Pb18Ti5WO36 (Cm)
functional: r2SCAN+rVV10
volume per atom: 15.7 Å³ per atom

Co4 Si9 Th7 (P-6)
functional: r²SCAN
volume per atom: 19.9 Å³ per atom

N3 O6 Rb2 Ti6 (P-31m)
functional: r²SCAN
volume per atom: 12.4 Å³ per atom

Ga2 Hf1 O12 Sr4 W1 (P4/m)
functional: r²SCAN
volume per atom: 12.4 Å³ per atom

Ag2 Al2 Au1 Ga4 Li3 O12 (Cmcm)
functional: r²SCAN
volume per atom: 10.1 Å³ per atom

F8 Ni1 Sn1 (C2/m)
functional: r2SCAN+rVV10
volume per atom: 11.8 Å³ per atom

O32 Ti15 W1 (Fmmm)
functional: r2SCANh
volume per atom: 10.4 Å³ per atom

WRu (P-3m1)
functional: r²SCAN
volume per atom: 14.8 Å³ per atom

Pd1 Ta1 (P4/nmm)
functional: r²SCAN
volume per atom: 16.4 Å³ per atom

Al7 As8 Zn1 (F-43m)
functional: r²SCAN
volume per atom: 22.8 Å³ per atom

Mg5 Nd1 Ni1 (Cmcm)
functional: r²SCAN
volume per atom: 21.9 Å³ per atom
observed: volume 22.02 Å³/atom (293 K, diffraction)

Ca1 Lu2 S5 Se1 Zr1 (P1)
functional: r2SCAN+rVV10
volume per atom: 24.8 Å³ per atom

LiSr2Nd6Al3O16 (P4/mmm)
functional: r²SCAN
volume per atom: 12.3 Å³ per atom

Au1 Bi1 La7 O32 Ta7 (P1)
functional: r2SCANh
volume per atom: 13.6 Å³ per atom

O48 Sn15 Te1 Ti8 (Cmm2)
functional: HSE06
volume per atom: 11.5 Å³ per atom

B6 Ga1 (P-3m1)
functional: r²SCAN
volume per atom: 9.4 Å³ per atom

Al1 Ca2 O6 Sb1 (R-3)
functional: r²SCAN
volume per atom: 11.1 Å³ per atom

Al2 Ge1 Ti1 (Pmma)
functional: r²SCAN
volume per atom: 15.9 Å³ per atom

LiAlTe2 (lithium aluminum telluride) (P-4m2)
functional: r2SCAN+rVV10
volume per atom: 29.3 Å³ per atom

F2 I3 In1 Rb2 (P4/mmm)
functional: r2SCAN+rVV10
volume per atom: 32.3 Å³ per atom

Ag1 Au9 Cu12 Pd2 (P4mm)
functional: r²SCAN
volume per atom: 14.3 Å³ per atom

La5Th3Ge6 (P1)
functional: r²SCAN
volume per atom: 28.4 Å³ per atom

Hf2 O3 S1 (P4/nmm)
functional: r2SCAN+rVV10
volume per atom: 12.1 Å³ per atom

In4SbTe3 (Pm-3m)
functional: r2SCAN+rVV10
volume per atom: 29.2 Å³ per atom